First-principles data

When hexagonal VMo3S8 (P-6m2) ((0001) in-plane biaxial strain of -0.75%) is calculated with rev-vdW-DF2, the volume is 17.4 A^3/atom.

When rhombohedral Sb2Se2Te (R-3m) (under uniaxial strain of -1% in the [0001] direction) is calculated with r2SCAN+D4, the volume is 28.8 A^3/atom. Experiment gives unstrained Sb2Se2Te (R3m) a volume of 28.79 Å³/atom (diffraction).

When tetragonal Bi3Cu4K (P4/mmm) is calculated with r2SCAN, the volume is 22.9 A^3/atom.

We ran PBEsol on Al2TeSe (Ima2) and found that its volume is 24.2 A^3/atom.

We ran PET-OMat-S (machine-learned potential) on rhombohedral Pd7Ta6 (R-3m) and found that its volume is 16.6 A^3/atom.

When hexagonal FeCo3 (P63/mmc) is calculated with AM05, the volume is 10.5 A^3/atom.

When HfSn2SSe5 (P3m1) (+0.75% uniaxial strain along [1-100]) is calculated with r2SCAN+D3(BJ), the volume is 25.5 A^3/atom.

We ran PBEsol on monoclinic Ta3ZrMg5 (C2) and found that its volume is 20.2 A^3/atom.

We ran r2SCAN+D3(BJ) on gray arsenic ((0001) in-plane biaxial strain of +2.4%) and found that its volume is 21.8 A^3/atom. In experiments on unstrained As (R-3m), the volume is 21.53 Å³/atom (diffraction).

When tetragonal ZnCu2Zr5 (I4/mmm) is calculated with r2SCAN, the volume is 18.8 A^3/atom.

We ran r2SCAN+D3(BJ) on 3R-molybdenum disulphide and found that its volume is 17.8 A^3/atom. Experiment gives MoS2 (R3m) a volume of 17.61 Å³/atom (diffraction).

We ran TM on MgHgSe2 (I-42d) and found that its volume is 27.5 A^3/atom.

We ran GFN1-xTB (tight binding) on monoclinic Ti5VC6 (C2/m) ((100) in-plane biaxial strain of +0.75%) and found that its volume is 9.5 A^3/atom.

When Cr2C (I4/mcm) is calculated with MACE-MPA-0 (machine-learned potential), the volume is 8.7 A^3/atom.

We ran HISS on monoclinic ZnAg2Si2 (C2/m) and found that its volume is 18.0 A^3/atom.

When trigonal MnYCsCl6 (P-31c) is calculated with PET-OMat-S (machine-learned potential), the volume is 34.9 A^3/atom.

We ran r2SCAN on CdPb3Se4 (I-42m) and found that its volume is 37.1 A^3/atom.

When monoclinic NaO2Br (C2/c) is calculated with r2SCAN, the volume is 15.4 A^3/atom.

When tetragonal CoCr2Ge (P4/mmm) is calculated with PBEsol, the volume is 11.4 A^3/atom.

When tetragonal Ir5CrV4 (P4/mmm) is calculated with MACE-MPA-0 (machine-learned potential), the volume is 13.7 A^3/atom.

When Sr2ScAuS6 (Fm-3m) is calculated with r2SCAN, the volume is 23.2 A^3/atom.

When hexagonal Co2Nb (P63/mmc) ((0001) in-plane biaxial strain of -1.6%) is calculated with PBEsol, the volume is 12.0 A^3/atom. Experimentally, unstrained Co2Nb (Fd-3m) has a volume of 12.95 Å³/atom (diffraction).

When monoclinic Co2Ta (C2/m) is calculated with r2SCAN (remark: doubtful: it relaxed to a cell whose proportions differ from the given one's by over 8%), the volume is 12.9 A^3/atom. Experiment gives Co2Ta (Fd-3m) a volume of 12.59 Å³/atom (diffraction).

We ran PET-OMat-S (machine-learned potential) on orthorhombic AlZrGe (Cmcm) and found that its volume is 18.5 A^3/atom.